Simulation summary

cubic perovskite CaTiO3 | PBE | computed lowest direct band-gap energy E_dir 2.406 eV [measured: CaTiO3 (orthorhombic perovskite, Pnma): smallest direct gap 3.5 eV (Gamma-Gamma, approximate)]
SnGeSSe, free-standing 2D crystal, +1% in-plane biaxial strain | LDA | E_strain 1.524 meV per atom | average in-plane stress (tensile positive) 0.649 N/m
tetragonal Sr2MoCrO6 (space group P4/mmm, #123), biaxial ε∥ = -1%, (001) plane | PBE (remark: not the ground state) | magnetization M 0.19 μB/atom
15R-SiC (space group R3m, #160), biaxial ε∥ = +0.75%, (0001) plane | PBEsol | computed lowest direct band-gap energy E_dir 3.144 eV [measured: unstrained SiC (cubic, F-43m): smallest direct gap 6.0 eV (300 K)]
trigonal IrCo2 (space group P3m1, #156), biaxial ε∥ = -3%, (0001) plane | PET-OMat-S (machine-learned potential) | cell volume per atom 11.8 Å^3/atom
monoclinic Zr2TiPtSi4 (space group Pm, #6) | SCAN | DOS within ~0.2 eV of EF 0.376 states/eV per atom
tetragonal Ba3HfTi2O9 (space group P4/mmm, #123), +2% uniaxial deformation along [001] | PBE | average electron effective mass 0.67 m_e
trigonal CrMoN2 (space group P-3m1, #164), at 2 GPa | optB86b-vdW (remark: doubtful) | DOS within ~0.2 eV of EF 0.678 states/eV per atom | ⟨vF⟩ 4.360 10⁵ m/s
HfZrTi2O8 (space group Pm) | SevenNet-l3i5 (machine-learned potential) | cell volume per atom 19.2 Å^3/atom
orthorhombic LiBa2Mn3O6 (space group Fmmm, #69) | PBE+U | formation enthalpy -2.23 eV atom⁻¹
tetragonal NiMo (space group P4/mmm, #123) | PBE | cell volume per atom 13.2 Å^3/atom
trigonal MgCd5S6 (space group P3m1, #156) | PBEsol | lowest zone-center optical phonon frequency (negative if imaginary) 26.46 cm-1
hexagonal CrN (space group P-6m2, #187), biaxial ε∥ = +1.2%, (11-20) plane | AM05 | cell volume per atom 7.9 Å^3/atom [measured: unstrained CrN (Fm-3m): volume 8.92 Å³/atom (diffraction)]
alpha-Si3N4, +2.4% axial strain along [11-20] at fixed cross-section | PBE0@PBE | computed bandgap 6.55 eV [measured: unstrained Si3N4 (P31c): optical gap 5.6 eV (powder, diffuse reflectance edge)]
Nb7WCN5 (space group Amm2) | r²SCAN (remark: doubtful: it includes the strain energy of another functional's geometry) | formation enthalpy -0.95 eV atom⁻¹
Ba2CuTe3 (space group P-6) | PBEsol | DOS within ~0.2 eV of EF 0.893 states/eV per atom